{"formula": "Al4Co3Mn4NiSi4", "sg": "P-43m", "xc": "DFT-r2SCAN", "volume per atom [Å3/atom]": 10.9}
{"formula": "NbMo3Se8", "sg": "Pmm2", "xc": "rev-vdW-DF2", "remark": "doubtful", "DOS near E_F (about ±0.4 eV) [states/eV per atom]": 0.289}
{"formula": "BiS4Ta", "sg": "Cm", "xc": "PET-MAD-S 1.6 (machine-learned potential)", "remark": "doubtful: it includes the strain energy of another functional's geometry", "ΔE_f [eV per atom]": -0.62}
{"formula": "(11-20) Cd4CsP3 surface", "sg": "R-3m", "case": "4.3 Å film", "xc": "r2SCAN+D3(BJ)-ATM", "E_surf [J/m2]": 0.50}
{"formula": "Au3Cu5Sn8", "sg": "P2/m", "case": "Pb substituting for Sn (site 3 of 4), 1 in 16", "xc": "DFT-PBEsol", "DOS near E_F (about ±0.4 eV) [states/eV per atom]": 0.348}
{"formula": "Li3Bi", "sg": "P63/mmc", "case": "(0001) surface, 8.5 Å film", "xc": "GLLB-SC", "calculated smallest direct gap [eV]": 2.139}
{"formula": "Ba3O5Si", "sg": "I4/mcm", "xc": "MACE-MPA-0+D3(BJ) (machine-learned potential)", "volume per atom [Å3/atom]": 17.0, "experiment": "volume 16.62 Å³/atom (diffraction)"}
{"formula": "PS3Zn", "sg": "C2/m", "case": "free-standing 2D crystal, 3 layers", "xc": "r2SCAN+D3(BJ)", "orientationally averaged effective hole mass (harmonic average) [mₑ]": 0.488}